Simulation summary

2H-SnS2 / r2SCAN and r2SCAN+rVV10 / static dielectric constant κ 13; vs observed: static permittivity = 6.2 (along c)
ZnInRhO4 (space group Imma) / r²SCAN / static dielectric constant κ 11
MgS (space group R3m) / r²SCAN / static dielectric constant κ 6; vs observed: MgS (rock salt, Fm-3m): static permittivity = 11
orthorhombic Ga2AlN3 (space group Imm2) / r²SCAN / static dielectric constant κ 9
trigonal LiPdAlF6 (space group P-31c) / r2SCAN and HSE06 / static dielectric constant κ 6
Sr4CaAu2O8 (space group I4/mmm) / r²SCAN / static dielectric constant κ 19
rhombohedral Ba2AuP (space group R3m) / r2SCAN and r2SCAN+rVV10 / static dielectric constant κ 15
orthorhombic Sm2TiO5 (space group Pnma) / r²SCAN / static dielectric constant κ 16